* Sr2NaO2Br [R-3m]: DFT (PBEsol) elastic stiffness coefficient c11 81.25 GPa, elastic stiffness coefficient c12 35.15 GPa, elastic stiffness coefficient c13 26.35 GPa, elastic stiffness coefficient c33 93.36 GPa, elastic stiffness coefficient c44 0.26 GPa
* HfTi2WN4 [Pmm2]: DFT (PBEsol) volume per atom 9.9 Å³/atom
* Cd5HgZn2S8 [P3m1]: DD-PBE0 calculated lowest direct bandgap 1.863 eV
* ZnTl₂Cl₂ (zinc thallium chloride) [I4/mmm, #139]: mBJ CBM effective mass 0.39 m0
* NbTeS [P2/m, #10]: rVV10 volume per atom 23.9 Å³/atom
* Ti2S2SeTe [P3m1]: r2SCAN+rVV10 ΔH_f -1.32 eV atom⁻¹
* rutile (titanium dioxide): r2SCAN+D3(BJ)-ATM calculated lowest direct bandgap 2.226 eV [experiment: smallest direct gap = 3.2 eV (rutile)]
* ordered MgS₀.₅Se₀.₅ [P4̄m2, #115], (100) biaxial strain, ε = +0.5%: rSCAN strain-induced change in total energy 0.327 meV per atom, ⟨σ_∥⟩ (tension positive) 0.459 GPa
* PtAl₄Ga intermetallic [P4/mmm, #123]: optB88-vdW ΔH_f -0.53 eV atom⁻¹
* full-Heusler SnCo₂Sc, (001) biaxial strain, ε = +3%: hybrid DFT (HSE06) density of states within about 0.2 eV of the Fermi energy 0.445 states/eV per atom, spin polarization near E_F -55.64 %, largest atomic spin magnetic moment 1.852 μ_B [experiment: unstrained SnCo2Sc (Fm-3m): ordered moment = 0.55 μB (for Co, magnetization at 5 K)]
* GaMgNO [Pca2₁, #29]: DFT (r2SCAN) lowest optical phonon frequency at Γ (imaginary shown as negative) 139.4 cm⁻¹, mean electronic dielectric constant ε_∞ 4.030, long-wavelength refractive index n_∞ averaged over polarisation directions 2.007
* ordered Mg₀.₇₅Cd₀.₂₅O [Pmmm, #47], +0.75% [100] uniaxial strain: r2SCAN+D3(BJ) lowest optical phonon frequency at Γ (imaginary shown as negative) 121.7 cm⁻¹, mean electronic dielectric constant ε_∞ 3.559, long-wavelength refractive index n_∞ averaged over polarisation directions 1.887
* Cd₂ScBiO₆ (cadmium scandium bismuth oxide) [R3, #146]: MACE-MPA-0 (machine-learned potential) lowest optical phonon frequency at Γ (imaginary shown as negative) 84.73 cm⁻¹
* ordered Al₀.₅Ga₀.₅OCl [Pmm2, #25]: rVV10 ΔH_f -2.08 eV atom⁻¹
* HfZnSiO₅ [C2/c, #15]: DFT (r2SCAN) volume per atom 12.9 Å³/atom
* Co5Pd [P-3m1], at 5 GPa: CHGNet 0.3.0 (machine-learned potential) volume per atom 11.5 Å³/atom